Simulation summary

DFT-HSE06 gives Ag6CdAl (P4/mmm) a computed bandgap energy of 0.00 eV. N12 predicts that trigonal SnCd3STe3 (P3m1) has a computed bandgap energy of 0.00 eV. r2SCAN+D4 predicts that monoclinic SbTeSe3 (P21/m) (at 3 gigapascals) has a computed bandgap energy of 0.00 eV. DFT-HSE06 gives tetragonal Na2TlPTe4 (I-42m) a computed bandgap energy of 1.38 eV. r2SCAN0+SOC gives hexagonal CsZnP (P-6m2) (uniaxially strained by -1.6% along [1-100]) a computed bandgap energy of 2.25 eV. DFT (LDA) predicts that monoclinic PtSi2O4 (P21/c) has a computed bandgap energy of 0.52 eV. HSE12+SOC predicts that triclinic C4H5BrN2O (P-1) has a computed bandgap energy of 5.52 eV. WC gives MoPd2 (I4/mmm) a computed bandgap energy of 0.00 eV. B1WC predicts that cubic Cs2LiYI6 (Fm-3m) (uniaxial ε_[110] = +2%, ε_⊥ = 0) has a computed bandgap energy of 4.00 eV. WC gives cubic Ba4Al6O12Te (I-43m) a computed bandgap energy of 2.75 eV. DFT-HSE06 predicts that tetragonal ScRuZn5 (P4/mmm) has a computed bandgap energy of 0.00 eV. DFT-HSE06 predicts that tetragonal TiCu5As (P4/mmm) has a computed bandgap energy of 0.00 eV. DFT-HSE06 predicts that trigonal MgCd2O3 (P3m1) has a computed bandgap energy of 1.19 eV. RS-DDH predicts that monoclinic C6H18Cl4P2Si (P21/c) (at 0.5 gigapascals) has a computed bandgap energy of 7.12 eV. DFT-HSE06 gives rhombohedral NaFeO3 (R-3) a computed bandgap energy of 2.49 eV. DFT-HSE06 predicts that orthorhombic ordered Mg0.5Zn0.5LaIn (Cmcm) has a computed bandgap energy of 0.00 eV. SCAN0 gives AgCuS (Pnma) a computed bandgap energy of 2.12 eV. Experimentally, AgCuS (room-temperature orthorhombic (beta), Cmc21) has a band gap of 0.9 eV (optical diffuse reflectance). rVV10 predicts that C30H32N2O2 (P-1) (at 3 GPa) (remark: doubtful: the cell isn't fully relaxed) has a computed bandgap energy of 0.60 eV. AM05 gives orthorhombic V2CoGa (Ama2) a computed bandgap energy of 0.00 eV. HSEsol predicts that L12 TiPd3 (Pm-3m) (-3% biaxial strain in the (111) plane) has a computed bandgap energy of 0.00 eV. DFT-HSE06 gives orthorhombic CaV2O4 (Cmcm) (remark: not the ground state; doubtful) a computed bandgap energy of 0.28 eV. In the lab, CaV2O4 (calcium ferrite type, Pnma) shows an optical gap of 0.07 eV (polycrystal, onset of interband conductivity, optical conductivity). DFT-HSE06 predicts that hexagonal Nb2AlN (P63/mmc) (+1.2% (10-10) biaxial strain) has a computed bandgap energy of 0.00 eV. DFT-HSE06 predicts that tetragonal zinc phosphide has a computed bandgap energy of 1.16 eV. As measured, it has a band gap of 1.5 eV (tetragonal, direct). DFT-HSE06 predicts that tetragonal VCr7 (I4/mmm) (at 4 gigapascals) has a computed bandgap energy of 0.00 eV. GW (G₀W₀@r2SCAN) predicts that orthorhombic ZnSnAsP (I212121) has a computed bandgap energy of 1.15 eV. DFT-PBEsol gives monoclinic Rb3Nb2S11 (C2/c) a computed bandgap energy of 1.44 eV. AM05 gives monoclinic InAl2As3 (Cc) a computed bandgap energy of 1.07 eV. DFT-HSE06 predicts that triclinic CuS2O7 (P-1) (cell parameters taken from CdS2O7) has a computed bandgap energy of 3.25 eV. DFT-HSE06 predicts that tetragonal Au5Zn4Ge (P4/mmm) (at 4 gigapascals) has a computed bandgap energy of 0.00 eV. DFT-HSE06 gives orthorhombic VNiAs (Pnma) (uniaxially strained by +1% along [100]) a computed bandgap energy of 0.00 eV. HISS predicts that tetragonal CrCo4Ga3 (P4/mmm) has a computed bandgap energy of 0.00 eV. rVV10 gives monoclinic Si2HCl5 (P21/c) a computed bandgap energy of 4.63 eV.